DFT results

Within HSE, the neutral Hᵢ defect in CsRbAuP (P2₁/m, #11) (cell size N_atoms = 32) is found to have a computed widest gap near the Fermi level of 1.179 eV and a computed gap between filled and empty levels of 0.000 eV.
Within HSE, the neutral V_O defect (next to 1 Bi and 1 Ta) in K₄Ta₃BiO₁₂ (Im3̄m, #229) (cell size N_atoms = 40) is found to have a computed widest gap near the Fermi level of 1.692 eV and a computed gap between filled and empty levels of 1.692 eV.
The Hg_In defect in wolframite indium orthotantalate (substitution level 1/8) was studied in r2SCANh, where its computed widest gap near the Fermi level equals 3.594 eV, its computed gap between filled and empty levels equals 0.919 eV, its net spin moment of the cell equals 1 μB and its largest spin moment on one atom equals 0.253 μB.
Ga₅AlNP₅ (Pm, #6) was studied in GW (G0W0 from r2SCAN), where its computed widest gap near the Fermi level equals 1.155 eV and its computed gap between filled and empty levels equals 1.155 eV.
The Zn_Au defect in NaAuC₂ (P4/mmm, #123) (substitution level 1/16) was studied in GGA-PBEsol, where its computed widest gap near the Fermi level equals 0.886 eV and its computed gap between filled and empty levels equals 0.000 eV.
Within HLE16, the Lu_Sr defect (3-fold site) in Sr₂ZnAsBi (P1̄, #2) (substitution level 1/12) is found to have a computed widest gap near the Fermi level of 0.456 eV and a computed gap between filled and empty levels of 0.000 eV.
Within B3LYP, F substituting for O (site 2 of 4) in FeNbO4 (C2/m) (1 in 24) (remark: not the ground state; doubtful) is found to have a computed widest gap near the Fermi level of 1.431 eV. Measurements on undoped FeNbO4 (alloy, Pbcn) find a band gap of 2.08 eV (photoelectrochemical spectral response).
Si substituting for P in SrBPO5 (P31) (1 in 9) was studied in r2SCANh (remark: doubtful: the cell isn't fully relaxed), where its computed widest gap near the Fermi level equals 6.032 eV, its computed gap between filled and empty levels equals 1.108 eV, its net spin moment of the cell equals 1 μB and its largest spin moment on one atom equals 0.422 μB.